Simulation summary

Ba-Rh compound Ba2Rh (P4_2/mnm), (001) face, film 11.4 angstroms in thickness by DFT-PBEsol -> electron work function 2.39 eV
L12 Ir3Ti (311) (Pm-3m), film 6.9 angstroms in thickness by r2SCAN+SOC -> electron work function 4.60 eV
titanium indium nitride Ti6In2N, slab model of the (111) surface, ~10 Å thick, indexed on the ordered crystal's axes, outermost In replaced by Sc by DFT-PBEsol -> electron work function 4.09 eV
Pt-Ag-Cu compound PtAgCu2 (P4/mmm), (110) face, film 7.9 angstroms in thickness by DFT-r2SCAN (remark: doubtful) -> electron work function 4.79 eV
MgAg2Cu, (110) film, about 11 Å thick, with Li for the outermost Ag by DFT-r2SCAN -> electron work function 3.65 eV
Y2C (P-3m1), (11-20) surface, 8.9 Å film by DFT-PBEsol -> electron work function 2.90 eV [observed: Y2C (R-3m): work function = 2.9 eV (polycrystal, photoelectron spectroscopy)]
Y-Ir-Ni compound Y2IrNi (P2_1/m), (100) face, film 15.6 angstroms in thickness by optPBE-vdW -> electron work function 3.02 eV
Ag-Cu compound Ag3Cu (P4/nmm), (001) face, film 15.3 angstroms in thickness by DFT-r2SCAN -> electron work function 4.13 eV